Calculations on Pt₃Ag₅ (R-3m) with HSE06 hybrid DFT yield a computed electronic band gap of 0.00 eV. With HSEsol, we obtain for wurtzite ZnTe (P63mc) (at 0.5 GPa) a computed electronic band gap of 2.18 eV. Experimentally, ZnTe (P63mc) has a band gap of 2.3 eV (nanostructure, micro-photoluminescence of single nanowires at room temperature). With r2SCAN meta-GGA, we obtain for Cu2SnS3 (Cmc21) a formation energy of -0.43 eV atom⁻¹. When Cu2SnS3 (Cc) is measured, the formation enthalpy is -263.8 kJ/mol, or -0.4557 eV/atom (powder, measured enthalpy of 2CuS + SnS reaction). Calculations on Ag₃PS₄ (silver thiophosphate) (Pmn2₁) (-1% biaxial strain in the (100) plane) with r2SCAN meta-GGA (remark: without LO-TO splitting) yield an ω_max(Γ) of 536 1/cm. With r2SCAN meta-GGA, we obtain for ordered Zr₀.₅Ti₀.₅Au₄ (P4/m) a near-Fermi-level density of states (DOS, window half-width ≈ 0.4 eV) of 0.540 states/eV per atom, a highest Gamma-point phonon wavenumber of the calculated cell of 201.6 1/cm and an energy relative to the composition-weighted average of TiAu₄ and ZrAu₄ in their I4/m forms of 0.781 meV atom⁻¹. Calculations on TiSnO4 (I-4m2) (+1.5% biaxial strain in the (001) plane) with r2SCAN meta-GGA (remark: without LO-TO splitting) yield an ω_max(Γ) of 746 1/cm. With r2SCAN meta-GGA, we obtain for 9R copper a basal-plane resistivity due to electron-phonon scattering at 300 K of 1.966 μΩ-cm, a phonon-limited resistivity along the c axis at 300 K of 1.891 μΩ-cm, a λ of 0.137 and a mean free path of electrons at 300 K of 37.18 nm. Experiment gives Cu (Fm-3m) a resistivity of 1.68 μΩ cm (bulk) and an electron–phonon coupling constant of 0.13 (tunnelling). Experiment gives Cu (fcc, Fm-3m) a resistivity of 1.67 μΩ cm (293 K). With GGA-PBEsol, we obtain for MgAl₂GeN₄ (Pm) a hole conductivity effective mass (directional harmonic mean) of 1.073 mₑ, a Hill shear modulus of 98.06 GPa, a polycrystalline Young's modulus (Hill) of 248.0 GPa, a Poisson's ratio from the Hill-averaged bulk and shear moduli of 0.265 and a polycrystalline longitudinal sound velocity of 8.903 km/s. With r2SCAN meta-GGA, we obtain for 1T-platinum disulfide (+1.12% shear strain between [1-100] and [0001]) a computed minimum direct energy gap of 1.150 eV. Calculations on Zn2ScPd2 (C2/m) with DFT-LDA yield an average volume per atom of 15.0 Å³/atom. Calculations on TiNiSi (P4/nmm) with r2SCAN meta-GGA yield a bulk resistivity at room temperature of 34.0 μΩ-cm. Calculations on GeBi₄Te₇ (P-3m1) (-1% biaxial strain in the (0001) plane) with GFN1-xTB (tight binding) yield an E_strained − E_unstrained of 0.860 meV atom⁻¹ and a direction-averaged in-plane stress σip (positive for tension) of -0.514 GPa. With r2SCAN meta-GGA, we obtain for BaSrMgAs2 (Cm) an average distance between Ba and its 7 nearest neighbours of 3.403 Å and an average distance between Sr and its 7 nearest neighbours of 3.325 Å. With GGA-PBEsol, we obtain for K₂TlVSe₄ (I-42m) (-1% uniaxial strain along [001]) a lowest optical-branch frequency at the BZ center (negative for an imaginary mode) of 41.74 1/cm. Calculations on WMoAl2 (Pm) with GGA-PBEsol (remark: without LO-TO splitting) yield an ω_max(Γ) of 384 1/cm. Calculations on HfZr₃Ga₄Sb₄ (I4mm) with r2SCAN-L yield an average volume per atom of 21.8 Å³/atom. Calculations on ZrTe₂ (zirconium ditelluride) (R-3m) (at 4.5 GPa) with rVV10 yield an average volume per atom of 28.9 Å³/atom. With SevenNet-0+D3(BJ) (machine-learned potential), we obtain for LuSbI₆ (C2) a lowest optical-branch frequency at the BZ center (negative for an imaginary mode) of 30.97 1/cm. With MACE-MPA-0 (machine-learned potential), we obtain for AuBiW₂O₈ (I-4) (remark: without LO-TO splitting) an ω_max(Γ) of 830 1/cm. Calculations on Ag₂SiTe₃ (Imm2) with r2SCAN meta-GGA yield a formation energy of -0.08 eV atom⁻¹. Calculations on PbB₂SeS₃ (C2) with SCAN yield a hole conductivity effective mass (directional harmonic mean) of 0.505 mₑ. Calculations on ordered Si₀.₅Ge₀.₅ (P3m1) with HSE06 hybrid DFT yield a computed minimum direct energy gap of 1.388 eV. Calculations on Hf2CoPtGe2 (P3m1) with GGA-PBEsol yield an average volume per atom of 16.2 Å³/atom. Calculations on RbKSb₂S₄ (C2) with HSE06 hybrid DFT (remark: without LO-TO splitting) yield an ω_max(Γ) of 350 1/cm.